First-principles data

## CuNbO3 (P21/c), +2% (001) biaxial strain
HLE16 results
calculated band gap: 1.0 eV
lab value: unstrained CuNbO3 (C2/m): band gap = 2.0 eV